Task: estimate the PBE result for alpha-quartz SiO2.
Answer: average volume per atom 13.4 Å³ per atom
Experimentally, it has a volume of 12.56 Å³/atom (diffraction).

Q: What does PBEsol give for the (110) surface plane of zincblende SiGe (9.8 Å thick hydrogen-passivated film)?
A: The EA is 3.51 eV.

Task: estimate the TPSS result for Ti2Hf3N5 in R-3m.
Answer: DOS near EF (about ±0.4 eV) 0.371 states/eV per atom

Task: estimate the PBE+D3(BJ) result for a two-dimensional structure of beta-H2CdO2 (2 ML).
Answer: EA 2.38 eV

Q: What does PBEsol+D3(BJ) give for the (10-10) surface plane of wurtzite AlN in P63mc (8.1 Å thick layer)?
A: The VBM depth below vacuum is 5.68 eV.
In the lab, AlN (P63mc) shows an ionisation energy of 9.5 eV (air-exposed epitaxial film, unchanged after sputter and anneal, synchrotron ARUPS).

Task: estimate the PBE result for the (010) surface plane of ZnMgO2 in C2/m (6.1 Å thick layer).
Answer: average nearest-neighbor distance ⟨dNN⟩ 2.006 Å, slab thickness between the outermost nuclei 4.830 Å and minimum distance between any two atoms 1.970 Å

Q: What does PBE give for Zn at the Al position (next to 4 As) in Al2PAs in R3m (1 of 16 replaced) (remark: doubtful: the moment doesn't fit the electron count, so bands are partly filled on this k-mesh)?
A: The total spin magnetic moment of the cell is 0.555 μ_B and the max. atomic spin moment ms is 0.057 μ_B.

Task: estimate the MACE-MPA-0+D3(BJ) (machine-learned potential) result for the (110) surface plane of half-Heusler NiTiSi (3.9 Å thick layer).
Answer: surface energy σ 2.58 J m⁻²

Task: estimate the r2SCAN result for CsRb3F4 in Pm-3m.
Answer: Hill shear modulus 12.80 GPa, Young's modulus (Voigt–Reuss–Hill average) 33.40 GPa, Γ-point frequency of the computational cell's topmost phonon branch 196.2 cm^-1, excess enthalpy over a mechanical mixture of Fm-3m RbF and Fm-3m CsF 14.73 meV/atom, VRH Poisson's ratio 0.305 and polycrystalline longitudinal elastic wave velocity vl 3.350 km s⁻¹

Q: What does PBE give for SnGeO4 in P2/c?
A: The average volume per atom is 10.8 Å³ per atom.

Q: What does MACE-MPA-0 (machine-learned potential) give for Co at the Si position (site 7 of 7) in GeSi7 in R3m (1 of 28 replaced)?
A: The ΔE_sub is 1.18 eV.

Task: estimate the PBE result for the (10-10) surface of TiAl in P-3m1 (5.1 Å film).
Answer: surface energy σ 1.44 J m⁻²